Compound; Space group; Case; lab value; Method; Remark; Result
NaSbS2; R-3m; -; -; LDA (VWN); doubtful; hole effective mass (harmonic mean over directions) 0.695 mₑ
Sn3Sb4; Fd-3m; P = 3 GPa; -; DFT (PBEsol); -; cell volume per atom 31.4 Å3/atom
beta-Si3N4; -; uniaxial strain ∥ [0001]: -0.75%; Si3N4 (amorphous): electron mass 0.5 m_e (film, approximate value); PBE+D3; -; average electron effective mass 0.50 mₑ
IrCu; Cmmm; -; -; TPSS; -; "electronic DOS in a window of about ±0.2 eV centered on the Fermi energy 0.984 states/eV per atom; mean Fermi speed 4.205 10⁵ m/s"
Ta2W2SSe7; P3m1; -; -; rev-vdW-DF2; -; electronic DOS in a window of about ±0.4 eV centered on the Fermi energy 0.356 states/eV per atom
NbV2MoSe6; R3; -; -; SCAN; doubtful; "electronic DOS in a window of about ±0.2 eV centered on the Fermi energy 0.289 states/eV per atom; degree of spin polarisation around E_F 7.24 %; maximum site-projected spin moment 2.097 μ_B"
Mg3Hg3Zn2S8; C2/m; -; -; MACE-MPA-0+D3(BJ) (machine-learned potential); -; E_f -0.79 eV atom⁻¹
tetragonal Sr3Ru2O7; -; uniaxial strain ∥ [001]: -2.4%; unstrained Sr3Ru2O7 (I4/mmm): a = 3.887, c = 20.732 Å (295 K, powder X-ray diffraction); DFT (PBEsol); -; "lattice parameter along the a axis 3.933 Å; cell length c 19.82 Å; density 6.252 g/cc; average nearest-neighbor distance ⟨d_NN⟩ 2.092 Å; shortest Ru nearest-neighbour distance 1.945 Å; maximum first-shell Ru–neighbour separation r_max 1.967 Å"
Ag4AsF; R-3m; at 2.5 GPa; -; PBE+D3(BJ); -; cell volume per atom 16.7 Å3/atom
SrTiO3; P4mm; -; -; RPBE; doubtful: it includes the strain energy of another functional's geometry; ΔE (vs. Pm-3m phase) -3.10 meV/atom
Sn5S3Se7; Cm; (010) biaxial strain, ε_∥ = +2.4%, ε_⊥ = 0; -; PBE+D3(BJ); -; average electron effective mass 0.35 mₑ
AgCuSn; P3m1; -; -; MACE-MPA-0 (machine-learned potential); without LO-TO splitting; highest Γ-point phonon frequency 160 cm^-1
WVS4; P-6m2; -; -; DFT (PBEsol); -; total magnetic moment per atom 0.11 Bohr magnetons per atom
ScInO3; R3c; -; -; DFT (PBEsol); -; "lattice parameter along the a axis 5.410 Å; cell length c 14.44 Å; density 5.657 g/cc; average nearest-neighbor distance ⟨d_NN⟩ 2.074 Å; shortest O nearest-neighbour distance 2.061 Å; maximum first-shell O–neighbour separation r_max 2.270 Å"
HfSe2; P2_1/c; biaxially strained by -2% in the (100) plane; unstrained HfSe2 (P-3m1): density 7.46 g/cm³; DFT (PBE); -; "lattice parameter along the a axis 6.510 Å; unit-cell parameter b 6.560 Å; cell length c 6.562 Å; density 8.074 g/cc; average nearest-neighbor distance ⟨d_NN⟩ 2.644 Å; shortest Hf nearest-neighbour distance 2.595 Å"
TaSbSe5; Pm; at 1 GPa; -; PET-MAD-S 1.6+D3(BJ) (machine-learned potential); -; cell volume per atom 29.4 Å3/atom
TaAsBr; -; sheet; -; DFT (PBEsol); doubtful; WF 3.86 eV
NiAl2B6; R-3m; -; -; DFT (PBE); without LO-TO splitting; highest Γ-point phonon frequency 932 cm^-1
Ti3VWC5; R3m; +3% shear strain between [0001] and [1-100]; -; GFN1-xTB (tight binding); -; "strain energy 4.314 meV/atom; tangential stress 4.911 GPa"
beta-Co; -; -; "C44 92 GPa (298 K); Co (cubic close-packed (fcc), nanocrystalline, Fm-3m): ordered moment 1.8 μB (film, 21.6 nm, for Co, 300 K, SQUID magnetometry)"; DFT-LDA; -; "c44 180.2 GPa; maximum site-projected spin moment 1.544 μ_B"
Pt2CuAl6; I4/mmm; biaxially strained by +1.5% in the (001) plane; -; DFT (PBE); -; frequency of the lowest Γ-point optical mode (negative values denote imaginary frequencies) 81.70 cm^-1
rhombohedral Bi; R-3m; -; volume 35.38 Å³/atom (diffraction); revPBE+D3(BJ); -; cell volume per atom 33.8 Å3/atom
LiFeS2O8; C2/m; P = 6 GPa; -; DFT (PBE); -; calculated VBM–CBM gap 0.33 eV
Au2Ge2S5; P-3m1; -; -; DFT (PBE); -; E_f 0.06 eV atom⁻¹